Benchmark for Ba3Co10O17 (R-3m)

Volume. In the lab it is 11.20 Å³/atom (296 K, diffraction). Calculations give 11.06 Å³/atom with DFT-r2SCAN, 10.87 Å³/atom with r2SCAN+rVV10 and 11.12 Å³/atom with r2SCAN+U.